First-principles data

formula; symmetry; system; functional; remark; volume [A^3/atom]; experiment
Ag13Mg3; P4mm; biaxial ε∥ = -2%, (001) plane; DFT (PBEsol); -; 16.6; -
ZnCdS2; P3m1; biaxial ε∥ = +3%, (0001) plane; PET-OMat-S (machine-learned potential); -; 24.0; -
manganese sulfide; Cmc21; -0.5% uniaxial deformation along [001]; SevenNet-0 (machine-learned potential); doubtful; 22.5; unstrained MnS (F-43m): volume 21.95 Å³/atom (diffraction)
ZnHgS2; Cm; +1.5% uniaxial deformation along [010]; DFT (PBEsol); -; 22.3; -
HfCu; R-3m; -; PET-OMAD-S (machine-learned potential); -; 17.1; -
rutile tin dioxide; P42/mnm; -; DFT (PBE); -; 12.5; volume 11.91 Å³/atom (diffraction)
L12 Ru3Nb; -; biaxial ε∥ = -0.8%, (001) plane; PBE+D3(BJ); -; 14.3; -
LuTaCl8; P2; -; PBE+D3(BJ); -; 27.3; -
Sn2S3Se; Cm; biaxial ε∥ = -1.5%, (100) plane; PBE+D3; -; 23.8; -
Co4Li4PAs3; Amm2; -; MACE-MPA-0 (machine-learned potential); -; 14.4; -
SnGe3C4; C2/m; -; r2SCAN meta-GGA; -; 13.4; -
Pt3PdSi4; Pm; -0.8% biaxial strain in the (001) plane; PET-OMat-S (machine-learned potential); -; 15.1; -
ZrHf3N2; Amm2; 20 GPa; PET-OMat-S (machine-learned potential); -; 14.3; -
tantalum; Im-3m; -; CHGNet 0.3.0 (machine-learned potential); -; 18.4; volume 18.06 Å³/atom (diffraction)
α-germanium selenide; -; -0.75% uniaxial deformation along [001]; DFT-LDA; doubtful: it relaxed to a cell whose proportions differ from the given one's by over 8%; 21.3; unstrained GeSe (Pnma): volume 22.57 Å³/atom (diffraction)
boron antimonide; P63/mmc; -; r2SCAN+rVV10; -; 23.4; -